DFT results

YIn₃Sc₂N₆ [P3m1] by N12 => calculated smallest direct gap 1.500 eV
HfCo₂Si₂ [I4/mmm], uniaxial strain ∥ [110]: +3% by r2SCAN meta-GGA => average volume per atom 13.3 Å³ per atom
CO₂-III [Cmce], external pressure of 2 GPa by rVV10 => effective mass of electrons 0.74 m0
BaCrF6 [Fm-3m], spins 120° spiral by HSE06 hybrid DFT (remark: doubtful: it includes the strain energy of another functional's geometry) => E − E(FM start) -815.5 meV per Cr atom
MnRhNiAl [Pmmm] by HSE06 hybrid DFT => calculated energy band gap 0.00 eV
GaFeI₆ [Cm], external pressure of 2 GPa by mTASK => net magnetization 0.62 Bohr magnetons per atom
Co₂B [I4/mcm] by OFR2 => net magnetization 0.76 Bohr magnetons per atom; vs experiment: saturation moment per atom = 0.507 μB (Al2Cu type, bulk magnetic measurements)
NiCoP [P4/nmm] by HSEsol (remark: doubtful: the average over energy may be far from the value at the Fermi level itself, and can even change the other way) => density of states within about 0.2 eV of the Fermi energy 0.075 states/eV per atom
AgBa₂SbO₆ [I4/m], uniaxial strain ∥ [001]: +1.2% by DFT (PBEsol) => average volume per atom 14.5 Å³ per atom
Hg₃BeTe₄ [I4̄2m] by DFT (PBEsol) => bulk modulus B_0 46 GPa
NiO [I4/mmm], 120° spiral spin structure by rev-vdW-DF2 => mean nearest-neighbour (NN) spacing 2.075 Å
Sn₂Ir₂SeS [Pc], (010) plane strained biaxially by -2.4% by HSE06 hybrid DFT => cell length a 6.158 Å, unit-cell edge length b 6.355 Å, c-axis length 6.184 Å, mass density 10.87 g/cm³, mean nearest-neighbour (NN) spacing 2.438 Å, shortest center-to-vertex distance in the S coordination polyhedron 2.327 Å
BeCdSSe [R3m] by PET-OMat-S (machine-learned potential) => average volume per atom 21.6 Å³ per atom
C₇H₅NO₅ [P1̄], (100) plane strained biaxially by -0.8% by optB88-vdW => calculated smallest direct gap 2.592 eV
BiBaO₃ [Fm3̄m] by DFT (PBEsol) => average volume per atom 16.5 Å³ per atom; vs experiment: BiBaO3 (C2/m): volume = 16.51 Å³/atom (diffraction)
Cd4Hg2SeSTe4 [C222], -0.5% biaxial strain in the (001) plane by CAM-B3LYP => calculated smallest direct gap 3.145 eV
2H-TaS₂ [P6₃/mmc], uniaxial strain ∥ [11̄00]: +1.2% by r²SCAN+D3(BJ) => average volume per atom 19.4 Å³ per atom; vs experiment: unstrained TaS2 (P63/mmc): volume = 19.18 Å³/atom (diffraction)
AlB2-type CrB₂ by HSE06 hybrid DFT => bulk modulus B_0 231 GPa; vs experiment: bulk modulus = 240.2 GPa (single crystal, 300 K, rectangular parallelepiped resonance)
hexagonal-diamond Ge [P63/mmc], +3% biaxial strain in the (11-20) plane by Tersoff (force field) => energy relative to the unstrained structure 20.82 meV/atom, average in-plane stress (tensile positive) 4.651 GPa
Al₂CuCo₃ [P3m1], external pressure of 4.5 GPa by DFT (PBEsol) => cell length a 2.580 Å, c-axis length 11.81 Å, mass density 7.175 g/cm³, mean nearest-neighbour (NN) spacing 2.436 Å
cubic double perovskite BiLuBa₂O₆ by PBEsol+D3(BJ) => average volume per atom 15.2 Å³ per atom
CrMnMoO₆ [P312] by DFT (PBEsol) (remark: not the ground state) => net magnetization 0.57 Bohr magnetons per atom
Rh₂V [I4/mmm] by r²SCAN+rVV10 (remark: doubtful: it includes the strain energy of another functional's geometry) => formation enthalpy -0.33 eV/atom
In2Se [P63/mmc], at 4 GPa by r2SCAN meta-GGA => mass density 6.764 g/cm³, mean nearest-neighbour (NN) spacing 2.899 Å, smallest separation between any indium atom and another atom 2.899 Å; vs experiment: In2Se (phase not stated) at ambient pressure: density = 6.17 g/cm³